We ran PBEsol on BaS2 (space group C2/c) and found that its computed energy band gap is 1.49 eV. In the lab, BaS2 (C2/c) shows a band gap of 2.72 eV (nanostructure, diffuse reflectance).

We ran PBEsol on In2AlP2As (space group P3m1) and found that its unit-cell parameter a is 4.103 Å, its c is 10.09 Å, its crystallographic density Dx is 4.441 g cm⁻³ and its mean nearest-neighbour distance is 2.491 Å.

When InGaBiBr (space group P63mc) is calculated with vdW-DF-cx, the volume is 34.0 Å3/atom.

When Pt2Si (space group I4/mmm) is calculated with r2SCAN, the volume is 15.5 Å3/atom. Experiment gives it a volume of 15.49 Å³/atom (diffraction).